Computed values

Ge1 Si1 Sn2 [P2/m, no. 10], superlattice period 1 + 1; DFT (PBEsol); electronic DOS in a window of about ±0.4 eV centered on the Fermi energy 0.198 states/eV per atom
As1 Cd2 Eu1 Sb1 [P3m1, no. 156], superlattice period 1 + 1; DFT (PBE); magnetic moment per atom 1.39 μB per atom
Ca2 Cs1 Rb1 Te6 Y2 [Amm2, no. 38], superlattice period 1 + 1; DFT (PBE); density ρ 4.162 g/cm³; average distance from each atom to its closest neighbor 3.143 angstrom; cell parameter a 12.23 angstrom; unit cell dimension b 4.743 angstrom; length of lattice vector c 17.08 angstrom; avg. distance from Cs to its 13 NNs 4.312 angstrom
TaS2, sheet, two layers, turned 180°, S over S; DFT-LDA; electronic DOS in a window of about ±0.2 eV centered on the Fermi energy 0.490 states/eV per atom; bilayer binding energy 0.154 J/m^2
S2 Se2 Sn1 Zr1 [P3m1, no. 156], superlattice period 4 + 4; r2SCAN meta-GGA; electron effective mass 0.50 m₀
Mo1 O6 W1 [P4mm, no. 99], superlattice period 1 + 1; PET-OMAD-S (machine-learned potential); highest Γ-point phonon frequency of the simulation cell 994.8 cm⁻¹
Al1 C2 Cd1 Ni6 [P4/mmm, no. 123], superlattice period 2 + 2; MACE-MPA-0 (machine-learned potential); volume per atom 11.1 Å^3/atom
Ni1 Pt1 Se2, 2D sheet; PBE+D3(BJ); electronic DOS in a window of about ±0.2 eV centered on the Fermi energy 0.625 states/eV per atom
Bi1 S1 Sb1 Te2, 2D sheet, bilayer, 180° twist, Te on top of Sb; PBE+D3(BJ) (remark: doubtful); E_vac − E_CBM 4.37 eV
Ga1 Ge1 Sb1 Te4, 2D sheet, bilayer, 0° twist, Te atop Sb; rVV10; cell parameter a 4.165 angstrom; average distance from each atom to its closest neighbor 2.916 angstrom; geometric thickness (center to center of the outermost atoms) 25.01 angstrom; center-to-center interlayer distance 13.90 angstrom
bcc V; DFT (PBEsol); volume per atom 13.0 Å^3/atom; vs expt.: volume = 13.82 Å³/atom (diffraction)
Mo1 Ni6 W1 [P-6m2, no. 187]; DFT-LDA; electronic DOS in a window of about ±0.4 eV centered on the Fermi energy 0.948 states/eV per atom
Al3 Au1 [I4/mmm, no. 139]; rSCAN; electronic DOS in a window of about ±0.4 eV centered on the Fermi energy 0.324 states/eV per atom
Cd3 Hg1 S1 Se1 Te2 [P3m1, no. 156], superlattice period 2 + 2; PET-MAD-S 1.6 (machine-learned potential); ΔEf -0.55 eV/atom
Ga1 S1, 2D sheet, bilayer, 180° twist, S on top of Ga; PBE+D3(BJ); E_vac − E_CBM 3.91 eV
Ge1 I2 La1 Lu1, 2D sheet, bilayer, 180° twist, I on top of Lu; HSE06 hybrid DFT (remark: doubtful: the run may have ended in a false, metastable or unconverged electronic or spin state); computed E_gap 0.28 eV